Simulation summary

compound  space group  theory  remark  result  experiment
C18H32O22Y2  P-1, No. 2  r²SCAN+rVV10  -  formation energy -0.94 eV/atom  -
MgGa6Al  P4/mmm, No. 123  r²SCAN  -  elastic tensor component C11 68.2 GPa; elastic tensor component C12 63.5 GPa; elastic tensor component C13 50.4 GPa; elastic tensor component C33 83.8 GPa; elastic tensor component C44 13.2 GPa; elastic tensor component C66 11.5 GPa  -
MgCo2Ga  P4/mmm, No. 123  r²SCAN  -  reflectance at 450 nm 52 %; reflectance at 550 nm 52 %; reflectance at 633 nm 52 %; reflectance at 650 nm 52 %  -
LiUO2(BO3)  P21/c  r²SCAN  -  incompressibility 68 GPa  -
Fe3NiB2  Fmm2, No. 42  HSE  -  calculated VBM–CBM gap 0.00 eV  -
FrNaSO4  P21/m, No. 11  r²SCAN  -  r²SCAN energy gap without spin-orbit interaction 5.32 eV  -
NaFeO3  R-3  HSE  -  calculated VBM–CBM gap 2.57 eV  -
Ca2NiCoSi4O12  C2, No. 5  r²SCAN+U  -  main component V_zz of the EFG tensor at Ni -0.96 ×10²¹ V/m²; η_Q(Ni) 0.16; absolute value of the nuclear quadrupole coupling constant of nickel 3.78 MHz; max. NQR freq. (Ni) 1.90 MHz; main component V_zz of the EFG tensor at Co 10.1 ×10²¹ V/m²; η_Q(Co) 0.46  -
Sr2HfGeO6  P4/mmm, No. 123  r²SCAN  -  average Bader charge of Sr 1.63 e; average Bader charge of Hf 2.69 e; average Bader charge of Ge 2.50 e; average Bader charge of O -1.41 e  -
MgGeO3  P21/m, No. 11  r²SCAN+rVV10  -  incompressibility 70 GPa  MgGeO3 (ilmenite, R-3): bulk modulus = 195 GPa
Ti8Se3  C2/m, No. 12  r²SCAN  metallic, and in good metals electrons carry most of the heat  bulk-to-shear modulus ratio 1.76; longitudinal elastic wave velocity (v_l) 6.22 km/s; transverse acoustic velocity 3.53 km/s; Debye sound velocity v_D 3.93 km/s; characteristic Debye temperature Θ 458 K; lower limit of lattice thermal conductivity 1.1 W/(m K)  -
HfZr2FeRh2Al3  Amm2, No. 38  r²SCAN  -  d ln μ/d ln V of the magnetic moment μ 2.36; bulk modulus B 145 GPa  -